First-principles data

[PET-OMAD-S+D3(BJ) (machine-learned potential)] Ga2CS [P-4m2]: lowest optical phonon at the zone centre (negative if imaginary) = 142.0 cm⁻¹, mean lattice thermal conductivity at 300 K = 49.74 W/(m K), lattice thermal conductivity across the c axis at 300 K = 57.97 W/(m K), lattice thermal conductivity along the c axis at 300 K = 33.27 W/(m K), mean lattice thermal conductivity at 300 K with a single isotope of each element = 52.31 W/(m K)
[PBEsol] Cs3FrI4 [Cmmm] (remark: without LO-TO splitting): highest zone-center phonon = 64 cm⁻¹
[mTASK] AuCa2N [R3m]: electron effective mass = 0.20 electron masses
[PBEsol] PbSrBa2Se4 [P2/m], under biaxial strain of +1.5% in the (001) plane: energy relative to the unstrained cell = 2.797 meV/atom, mean in-plane stress, positive in tension = 0.922 GPa
[WC] Al4Ni3Cu [Cmmm]: density of states within about 0.2 eV of the Fermi level = 0.319 states/eV per atom
[SevenNet-l3i5 (machine-learned potential)] PdNiV4 [Cmmm], under biaxial strain of +3% in the (001) plane: volume = 13.5 Å³ per atom
[LDA] rock-salt CaO [Fm-3m], +1.6% uniaxial strain along [110], other dimensions held: static dielectric constant = 15.6; vs expt.: unstrained CaO (NaCl type, Fm-3m): static permittivity 12
[r2SCAN-L] Al6AgCa [P4/mmm]: formation energy = -0.15 eV per atom
[HSE06] CoPdO2 delafossite, under biaxial strain of +1.6% in the (10-10) plane: density of states within about 0.2 eV of the Fermi level = 0.081 states/eV per atom, energy relative to the unstrained cell = 8.650 meV/atom, mean in-plane stress, positive in tension = 8.329 GPa
[r2SCAN] Ag2YLaSr2Se6 [Cm]: bulk modulus = 51 GPa
[LDA (VWN)] CuBS2 [I-42d], +4.5% uniaxial strain along [001]: computed smallest direct gap = 1.987 eV; vs expt.: CuBS2 (I-42d): optical gap 3.61 eV (at an unstated temperature, by diffuse reflectance, on a powder)
[PBEsol] Pd2Zr [Fddd]: volume = 16.6 Å³ per atom
[PBEsol] Ni2CoCa2 [C2/m] (remark: not the ground state): volume = 17.3 Å³ per atom
[HSE06] MnPdSrSi2 [F222] (remark: doubtful): volume = 19.0 Å³ per atom
[r2SCAN+D3(BJ)] Ca4Sr2Te3Se3 [C2/m] (remark: doubtful: it includes the strain energy of another functional's geometry): energy of mixing from SrCa2Te3 and SrCa2Se3 in the Immm structure = 25.68 meV/atom
[PBEsol] ScV2Al4 [I4/mmm]: density of states within about 0.2 eV of the Fermi level = 0.520 states/eV per atom, shear modulus (Hill average) = 88.02 GPa, Young's modulus (Hill average) = 213.4 GPa, elastic constant C11 = 207.3 GPa, elastic constant C12 = 107.2 GPa, elastic constant C13 = 57.58 GPa